{"compound": "HfZr2TiNbN5", "space_group": "Imm2", "method": "DFT (r2SCAN)", "atomic volume [A^3/atom]": 11.2}
{"compound": "Au2Ge2Te5", "space_group": "P-3m1", "method": "DFT (PBE)", "atomic volume [A^3/atom]": 26.2}
{"compound": "Pb4SnSe5 (lead tin selenide)", "space_group": "I4/mmm", "method": "DFT (PBEsol)", "atomic volume [A^3/atom]": 28.0}
{"compound": "copper monoxide", "space_group": "P42/mmc", "method": "WC", "atomic volume [A^3/atom]": 10.8, "measured": "CuO (C2/c): volume = 10.11 Å³/atom (diffraction)"}
{"compound": "ordered Sn0.5Si0.5C", "space_group": "P-4m2", "method": "PET-MAD-S 1.6 (machine-learned potential)", "atomic volume [A^3/atom]": 13.0}
{"compound": "Sr3CdF8 (strontium cadmium fluoride)", "space_group": "Pm-3m", "method": "DFT (PBEsol)", "atomic volume [A^3/atom]": 15.2}
{"compound": "strontium dichloride", "space_group": "Pnnm", "method": "PET-OMAD-S (machine-learned potential)", "atomic volume [A^3/atom]": 32.5, "measured": "SrCl2 (Fm-3m): volume = 28.30 Å³/atom (diffraction)"}
{"compound": "FeSbAs", "space_group": "Pmn21", "method": "DFT (PBE)", "atomic volume [A^3/atom]": 17.8}
{"compound": "TiNbO4 (titanium niobium oxide)", "space_group": "Pc", "method": "DFT (PBEsol)", "atomic volume [A^3/atom]": 11.1}
{"compound": "GaAl4P5", "space_group": "R3m", "method": "PET-OMAD-S (machine-learned potential)", "atomic volume [A^3/atom]": 20.4}
{"compound": "α-quartz silicon(IV) oxide", "method": "non-SCC DFTB (tight binding)", "atomic volume [A^3/atom]": 12.3, "measured": "volume = 12.56 Å³/atom (diffraction)"}
{"compound": "Si3C5", "space_group": "P-43m", "method": "PET-MAD-S 1.6 (machine-learned potential)", "atomic volume [A^3/atom]": 9.1}